{"compound": "Mn2P", "space_group": "P-62m, hexagonal", "system": "FM", "method": "r2SCAN meta-GGA", "spin polarization ratio near the Fermi energy [%]": -75.58, "maximum spin magnetic moment on a single atom [Bohr magnetons]": 3.076, "lab value": "Mn2P (P-62m): ordered moment = 0.84 μB (powder, for Mn, neutron diffraction)"}
{"compound": "8H-SiC", "system": "uniaxial strain ε = -4.5% along [0001]", "method": "DFT-LDA", "effective mass of electrons [m_0]": 0.38, "lab value": "unstrained SiC (alpha, wurtzite, P63mc): electron mass = 0.6 m_e (300 K)"}
{"compound": "InGaScAlS6", "space_group": "Cm", "method": "GGA-PBE", "formation enthalpy [eV per atom]": -0.93}
{"compound": "Ge3Si3N8", "space_group": "R-3m, rhombohedral", "system": "uniaxial strain ε = -1.2% along [0001]", "method": "GGA-PBEsol", "mean lateral strain ε_lat [%]": 0.153}
{"compound": "B2NP", "space_group": "P-6m2, hexagonal", "method": "PBE+D3(BJ)", "effective mass of electrons [m_0]": 0.11}
{"compound": "AlGa5As6", "space_group": "Cm, monoclinic", "method": "GGA-PBE", "atomic volume [A^3/atom]": 23.9}
{"compound": "ZnCo6GeC2", "space_group": "P4/mmm, tetragonal", "method": "MACE-MPA-0 (machine-learned potential)", "lowest optical-branch frequency at the BZ center (negative for an imaginary mode) [1/cm]": 84.33}
{"compound": "Pd3Ir2NiSi3", "space_group": "Pm", "method": "GGA-PBEsol", "atomic volume [A^3/atom]": 13.4}
{"compound": "InCu", "space_group": "Imma, orthorhombic", "method": "GGA-PBEsol", "atomic volume [A^3/atom]": 17.1}
{"compound": "SnZrPb2O6", "space_group": "R3m, rhombohedral", "method": "DFT-LDA", "hole effective mass (harmonic mean over directions) [m_0]": 0.813, "total-energy difference E − E_Pmm2 [meV/atom]": -22.65}
{"compound": "Mo3TlN", "space_group": "Pm-3m", "method": "GGA-PBE", "atomic volume [A^3/atom]": 14.8}
{"compound": "CoCuS2", "space_group": "R-3m, rhombohedral", "method": "GGA-PBE", "remark": "doubtful: it includes the strain energy of another functional's geometry", "formation enthalpy [eV per atom]": -0.30}
{"compound": "Sn2S2SeTe", "space_group": "P3m1", "system": "-1.5% uniaxial strain along [0001], other dimensions held", "method": "PBE+D3(BJ)", "electronic density of states near the Fermi level (within about 0.4 eV) [states/eV per atom]": 0.262, "strain energy Es [meV/atom]": 0.704, "axial stress under uniaxial loading (tensile positive) [GPa]": -0.547}
{"compound": "GeSi3", "space_group": "Pmn2_1, orthorhombic", "system": "-0.75% biaxial strain parallel to (001)", "method": "GGA-PBEsol", "remark": "doubtful: the k-points may have missed a band edge, or a crossing of bands", "effective mass of electrons [m_0]": 0.42}
{"compound": "Cd2Mg2SeTe3", "space_group": "Cm, monoclinic", "system": "uniaxial strain ε = -1.6% along [001]", "method": "HSE06@PBE", "calculated VBM–CBM gap [eV]": 1.96}
{"compound": "NbO2", "space_group": "I4_1/amd, tetragonal", "method": "GGA-PBEsol", "atomic volume [A^3/atom]": 11.6, "lab value": "NbO2 (I41/a): volume = 11.68 Å³/atom (diffraction)"}
{"compound": "SiHfCN", "space_group": "P4/mmm, tetragonal", "method": "MACE-MPA-0 (machine-learned potential)", "atomic volume [A^3/atom]": 10.9}
{"compound": "Mg5S4Se", "space_group": "R3m, rhombohedral", "method": "PET-OMAD-S (machine-learned potential)", "bulk modulus K [GPa]": 54}
{"compound": "Zn3SiO5", "space_group": "P4/nmm, tetragonal", "system": "-1% biaxial strain parallel to (001)", "method": "GGA-PBE", "remark": "doubtful", "hole effective mass (harmonic mean over directions) [m_0]": 1.469}
{"compound": "SrCaTi2O6", "space_group": "Fm-3m", "method": "r2SCAN meta-GGA", "calculated VBM–CBM gap [eV]": 2.21}
{"compound": "InSbSe2Te", "space_group": "R3m", "method": "DFT-LDA", "remark": "doubtful: it includes the strain energy of another functional's geometry", "formation enthalpy [eV per atom]": -0.27}
{"compound": "SnGaMn6", "space_group": "P-6m2, hexagonal", "system": "FM", "method": "GGA-PBEsol", "lattice parameter a [Å]": 5.237, "length of lattice vector c [Å]": 4.169, "calculated density [g cm⁻³]": 8.688, "average distance from each atom to its closest neighbor [Å]": 2.475}
{"compound": "Al4P2AsSb", "space_group": "Amm2, orthorhombic", "method": "GGA-PBE", "atomic volume [A^3/atom]": 23.6}
{"compound": "Ga5InN6", "space_group": "Cm, monoclinic", "method": "GGA-PBE", "hole effective mass (harmonic mean over directions) [m_0]": 0.367}
{"compound": "CaAl2C2", "space_group": "P2/m", "method": "r2SCAN meta-GGA", "remark": "doubtful", "average distance from each atom to its closest neighbor [Å]": 2.083, "length of lattice vector c [Å]": 5.710, "average Al-site bond length (3 nearest neighbors) [Å]": 1.989}
{"compound": "W3C", "space_group": "Pnma, orthorhombic", "method": "PET-OMat-S (machine-learned potential)", "remark": "without LO-TO splitting", "highest-frequency Γ mode without LO–TO splitting [1/cm]": 605}
{"compound": "PbCdMg2", "space_group": "Pmm2, orthorhombic", "system": "-3% biaxial strain parallel to (100)", "method": "RPBE", "remark": "doubtful", "strain energy Es [meV/atom]": 7.201}
{"compound": "cubic HfSrO3", "system": "under 2 GPa pressure", "method": "rSCAN", "lowest optical-branch frequency at the BZ center (negative for an imaginary mode) [1/cm]": 48.25}
{"compound": "hcp Pt", "space_group": "P63/mmc", "method": "PBE+SOC", "electronic density of states near the Fermi level (within about 0.2 eV) [states/eV per atom]": 1.579}
{"compound": "GePN3", "space_group": "Amm2, orthorhombic", "system": "same cell size and shape as SnPN3", "method": "r2SCAN meta-GGA", "remark": "doubtful", "orientationally averaged electronic relative permittivity εr,∞": 5.288, "direction-averaged n(0)": 2.300}
{"compound": "Ni3MgO4", "space_group": "R-3m, rhombohedral", "system": "+1.2% biaxial strain parallel to (11-20)", "method": "rigid-ion Morse (force field)", "strain energy Es [meV/atom]": 3.050, "avg. in-plane stress (+ = tension) [GPa]": 4.312}
{"compound": "NiCsCl3", "space_group": "P6_3/mmc, hexagonal", "method": "vdW-DF-cx", "maximum spin magnetic moment on a single atom [Bohr magnetons]": 1.422, "lab value": "ordered moment = 1.05 μB (for Ni, extrapolated to 0 K)"}